Computed values

At the DFT-PBEsol level, In2Al3P4As [R3m] shows a volume per atom of 22.8 Å^3/atom.
According to MACE-MPA-0 (machine-learned potential), Sn2Pb2Si4C5Ge3 [Pm] has a volume per atom of 17.7 Å^3/atom.
At the PW91 level, Cs2PdHgI3Cl3 [Fmm2] shows a volume per atom of 38.1 Å^3/atom.
According to PBE+D3(BJ), In3GaSb2P2 [Amm2] has a volume per atom of 28.8 Å^3/atom.
At the PET-OMAD-S (machine-learned potential) level, half-Heusler TiPtGe [F-43m] shows a volume per atom of 17.3 Å^3/atom.
According to DFT-r2SCAN, CdAsP [I2_12_12_1] has a volume per atom of 23.9 Å^3/atom.
According to SevenNet-l3i5 (machine-learned potential), indium monoantimonide-I has a volume per atom of 36.7 Å^3/atom. In experiments on InSb (F-43m), the volume is 34.12 Å³/atom (diffraction).
At the DFT-r2SCAN level, In3PAsSb [Imm2] shows a volume per atom of 29.6 Å^3/atom.
At the DFT-r2SCAN level, K2TaNbO6 [Fm-3m] shows a volume per atom of 12.8 Å^3/atom.
At the DFT (LDA) level, Lu3YO6 [Pm] shows a volume per atom of 12.1 Å^3/atom.
At the SevenNet-0+D3(BJ) (machine-learned potential) level, TaNb3As4O20 [Pm] shows a volume per atom of 16.2 Å^3/atom.
At the MACE-MPA-0 (machine-learned potential) level, WRuN [P4/nmm] shows a volume per atom of 11.5 Å^3/atom.
At the DFT-PBEsol level, HfN (hafnium(III) nitride) [Immm] shows a volume per atom of 11.3 Å^3/atom. In the lab, HfN (Fm-3m) shows a volume of 11.53 Å³/atom (diffraction).
At the PET-OMAD-S (machine-learned potential) level, Si2SnGe [P-4m2] shows a volume per atom of 24.0 Å^3/atom.
At the PET-OMat-S (machine-learned potential) level, Ag3As (trisilver arsenide) [P6_3/mmc] shows a volume per atom of 18.1 Å^3/atom.
According to DFT-PBEsol, TiSiN2O [Cc] has a volume per atom of 14.1 Å^3/atom.